Calculated properties

* ordered MoSe₁.₅Te₀.₅ (space group P3m1): PBE+D3(BJ) volume 21 A^3/atom
* beta-silicon nitride, under biaxial strain of -1.6% in the (101̄0) plane: RPBE volume 11 A^3/atom; vs lab value: unstrained Si3N4 (P63/m): volume = 10.39 Å³/atom (200 K, diffraction)
* Ni₃Au₅ (space group P4mm): DFT (LDA) (remark: doubtful: it includes the strain energy of another functional's geometry) ΔH_f 0.1 eV per atom
* MnBi2Te4, sheet, +2% biaxial strain in its plane: DFT (PBEsol) magnetization M 0.7 μB per atom